First-principles data

At the HSE level, NaGaAs (C2/m) (+1.12% shear strain between [001] and [010]) shows a lowest ω$_{opt}$(Γ) (< 0 if imaginary) of 83.46 cm⁻¹.
At the r²SCAN level, monoclinic RbKS$_{5}$ (Cm, no. 8) (at 3 GPa) shows a lowest ω$_{opt}$(Γ) (< 0 if imaginary) of 59.80 cm⁻¹, a mean high-frequency relative permittivity of 4.175 and a static refractive index n(0) averaged over directions of 2.043.
At the PET-OMat-S (machine-learned potential) level, orthorhombic Zr$_{2}$MoSi$_{6}$ (C222, no. 21) shows a lowest ω$_{opt}$(Γ) (< 0 if imaginary) of 130.9 cm⁻¹.
At the GGA-PBEsol level, tetragonal NiAu (P4/nmm, no. 129) (at 2 GPa) shows a lowest ω$_{opt}$(Γ) (< 0 if imaginary) of 80.22 cm⁻¹.
According to GGA-PBEsol, rhombohedral zinc carbodiimide (ZnCN$_{2}$) (R-3m, no. 166) has a lowest ω$_{opt}$(Γ) (< 0 if imaginary) of 178.0 cm⁻¹, a mean high-frequency relative permittivity of 5.012, a static refractive index n(0) averaged over directions of 2.239 and a refractive index difference n$_{e}$ − n$_{o}$ of 0.869.
According to HSE, ZnPt2In (Pmm2) (on the lattice of MgPt2In) has a lowest ω$_{opt}$(Γ) (< 0 if imaginary) of 25.10 cm⁻¹.
At the GGA-PBEsol level, Si4Ge3Sn (Pm) shows a lowest ω$_{opt}$(Γ) (< 0 if imaginary) of 45.53 cm⁻¹.
At the GGA-PBEsol level, tetragonal CsLi$_{2}$TeBr (I4mm, no. 107) shows a lowest ω$_{opt}$(Γ) (< 0 if imaginary) of 49.99 cm⁻¹, a mean high-frequency relative permittivity of 3.962, a mean κ$_{lat}$ (T = 300 K) of 0.685 W/m·K, a 300 K lattice thermal conductivity (LTC) transverse to the c axis of 0.853 W/m·K, a c-axis lattice thermal conductivity at 300 K of 0.350 W/m·K and an isotopically pure lattice thermal conductivity κ$_{pure}$ at 300 K, averaged over x, y and z of 0.693 W/m·K.
At the HSE level, trigonal CdZn$_{5}$S$_{4}$Se$_{2}$ (P3m1, no. 156) (applied [11-20]–[1-100] shear of +2.25%) shows a lowest ω$_{opt}$(Γ) (< 0 if imaginary) of 30.74 cm⁻¹.
According to GGA-PBEsol, BaPdCuGa (R3m) (+1.5% biaxial strain in the (0001) plane) has a lowest ω$_{opt}$(Γ) (< 0 if imaginary) of 46.16 cm⁻¹.
At the GGA-PBEsol level, orthorhombic SrAgAsO$_{4}$ (Cmcm, no. 63) shows a lowest ω$_{opt}$(Γ) (< 0 if imaginary) of 34.72 cm⁻¹, a mean high-frequency relative permittivity of 3.825 and a static refractive index n(0) averaged over directions of 1.956.
At the r²SCAN level, tetragonal LaMnGe (P4/nmm, no. 129) (remark: doubtful: it relaxed to a cell whose proportions differ from the given one's by over 8%) shows a lowest ω$_{opt}$(Γ) (< 0 if imaginary) of 93.87 cm⁻¹.
At the rev-vdW-DF2 level, rhombohedral B$_{3}$N$_{2}$Sb (R32, no. 155) shows a lowest ω$_{opt}$(Γ) (< 0 if imaginary) of -135.4 cm⁻¹.
At the GGA-PBEsol level, delafossite copper aluminum dioxide (R-3m, no. 166) (+1% (10-10) biaxial strain) shows a lowest ω$_{opt}$(Γ) (< 0 if imaginary) of 152.7 cm⁻¹, a mean high-frequency relative permittivity of 5.656 and a static refractive index n(0) averaged over directions of 2.378. As measured, unstrained CuAlO2 (R-3m) has an electronic permittivity of 5.1 (single crystal, in the basal plane, fit to refractive-index dispersion from interference fringes).
According to GGA-PBEsol, LuZrGe (P4/nmm) has a lowest ω$_{opt}$(Γ) (< 0 if imaginary) of 77.88 cm⁻¹, a phonon-limited basal-plane resistivity at 300 K of 37.74 uOhm cm, a c-axis electron-phonon resistivity at 300 K of 79.74 uOhm cm, a λ$_{e}$-ph of 0.445 and a mean free path l$_{e}$ of conduction electrons at 300 K of 4.011 nm.
At the rev-vdW-DF2 level, Li2Tl2STe3 (C2) (+1% biaxial strain in the (001) plane) shows a lowest ω$_{opt}$(Γ) (< 0 if imaginary) of 38.19 cm⁻¹.
According to PET-MAD-S 1.6 (machine-learned potential), MgSi2O5 (Cmcm) has a lowest ω$_{opt}$(Γ) (< 0 if imaginary) of 160.2 cm⁻¹.
According to GGA-PBEsol, Ag5Sn (P-62m) has a lowest ω$_{opt}$(Γ) (< 0 if imaginary) of 67.55 cm⁻¹.
At the PET-OMat-S (machine-learned potential) level, NaLaAuBi (F-43m) shows a lowest ω$_{opt}$(Γ) (< 0 if imaginary) of 44.41 cm⁻¹.
At the r²SCAN level, Co3Al (Fm-3m) shows a lowest ω$_{opt}$(Γ) (< 0 if imaginary) of 219.8 cm⁻¹.
At the GGA-PBEsol level, Cd4SnGeO8 (C2/m) (+1.5% biaxial strain in the (010) plane, other dimensions held) shows a lowest ω$_{opt}$(Γ) (< 0 if imaginary) of 57.43 cm⁻¹.
At the GGA-PBEsol level, cubic potassium hexahydridosilicate (K$_{2}$SiH$_{6}$) (Fm-3m, no. 225) shows a lowest ω$_{opt}$(Γ) (< 0 if imaginary) of 131.6 cm⁻¹.
At the r²SCAN level, NaCd2AlS4 (I-42m) (on the lattice of NaMg2AlS4) shows a lowest ω$_{opt}$(Γ) (< 0 if imaginary) of 61.12 cm⁻¹, a mean high-frequency relative permittivity of 4.591, a static refractive index n(0) averaged over directions of 2.143 and a refractive index difference n$_{e}$ − n$_{o}$ of -0.033.
At the GGA-PBEsol level, orthorhombic Ti$_{2}$V$_{2}$CN (Imm2, no. 44) shows a lowest ω$_{opt}$(Γ) (< 0 if imaginary) of 213.7 cm⁻¹, a λ$_{e}$-ph of 0.291 and a mean free path l$_{e}$ of conduction electrons at 300 K of 5.392 nm.